When triclinic Mg8V5O16 in P-1 is calculated with r2SCAN+U, the ΔHf is -2.77 eV per atom.
When monoclinic Hf3Zr2Si4 in P21/c is calculated with r2SCAN, the ΔHf is -0.92 eV per atom.
We ran r2SCANh on MgCd16Be7O24 in Pm and found that its ΔHf is -1.74 eV per atom.
When rhombohedral ordered ScTe0.5S0.5 in R-3m is calculated with r2SCAN+rVV10, the ΔHf is -1.74 eV per atom.
We ran r2SCAN on D019 Ti3Ga in P63/mmc (non-spin-polarized) and found that its ΔHf is -0.35 eV per atom.
We ran vdW-DF-cx on orthorhombic silicon diarsenide and found that its ΔHf is -0.06 eV per atom. Measurements on SiAs2 (Pbam) find a formation enthalpy of -11.1 kJ/mol (298 K, direct synthesis drop calorimetry).
We ran r2SCAN on layered perovskite Na2La2Ti3O10 and found that its ΔHf is -3.29 eV per atom.
We ran r2SCAN on hexagonal Ta5N6 in P63/mcm and found that its ΔHf is -1.11 eV per atom.
We ran r2SCAN on Sc4Ni3Ga in R-3m and found that its ΔHf is -0.51 eV per atom.
When orthorhombic SrPtSn in Pnma is calculated with r2SCAN, the ΔHf is -0.94 eV per atom.
We ran r2SCAN on triclinic MoTe7S8O32 in P1 (non-spin-polarized) and found that its ΔHf is -1.09 eV per atom.
We ran r2SCAN+rVV10 on CsBiCdTe3 in Cmcm and found that its ΔHf is -0.69 eV per atom.
We ran HSE06 on LuSc(BO3)2 in R-3 and found that its ΔHf is -3.19 eV per atom.
When monoclinic ordered CuAlTe1.5S0.5 in C2 is calculated with HSE06, the ΔHf is -0.60 eV per atom.
We ran r2SCANh on rhombohedral NaY18Cu5Si6S42 in R3 and found that its ΔHf is -1.82 eV per atom.
We ran r2SCAN+rVV10 on triclinic AgIn16Nb15O48 in P1 and found that its ΔHf is -2.25 eV per atom.
When rhombohedral Li3Rh2Ga3 in R3m is calculated with r2SCAN, the ΔHf is -0.57 eV per atom.
We ran HSE06 on triclinic Pb7Ni8TiI8O48 in P1 and found that its ΔHf is -0.76 eV per atom.
We ran r2SCAN on monoclinic Pb16Zn4Ti4Nb7SbO48 in Cm and found that its ΔHf is -2.15 eV per atom.
When TiCr3Ge2C2 in P3m1 is calculated with r2SCAN, the ΔHf is -0.26 eV per atom.
When rhombohedral SmTh3N4 in R-3m is calculated with r2SCAN, the ΔHf is -1.74 eV per atom.
We ran r2SCAN on monoclinic BeGeAsP in Cc and found that its ΔHf is -0.29 eV per atom.
When triclinic Fe8TaO4(PO4)7 in P1 is calculated with r2SCAN+U, the ΔHf is -2.19 eV per atom.
We ran r2SCAN+rVV10 on La3SnSi in Cmmm and found that its ΔHf is -0.77 eV per atom.
We ran r2SCAN on Ga2Te3 in Cc and found that its ΔHf is -0.40 eV per atom. Measurements on Ga2Te3 (α, F-43m) find a formation enthalpy of -239 kJ/mol.
We ran r2SCAN on triclinic Al7RhRu8O32 in P-1 and found that its ΔHf is -1.86 eV per atom.
When orthorhombic KAsO3 (potassium metaarsenate) in P212121 is calculated with r2SCAN, the ΔHf is -1.65 eV per atom.
When cubic Mn3GeC in Pm-3m is calculated with r2SCAN, the ΔHf is -0.10 eV per atom.
We ran r2SCAN on monoclinic Mn5Fe in C2/m and found that its ΔHf is 0.02 eV per atom.
When K-phase YSiO2N in C2/c is calculated with r2SCAN, the ΔHf is -2.88 eV per atom.
We ran r2SCAN+D4 on stibioclaudetite (SbAsO3) and found that its ΔHf is -1.38 eV per atom.
We ran HSE06+D3 on triclinic Zn2C8O8N12H20BrCl3 in P1 and found that its ΔHf is -0.70 eV per atom.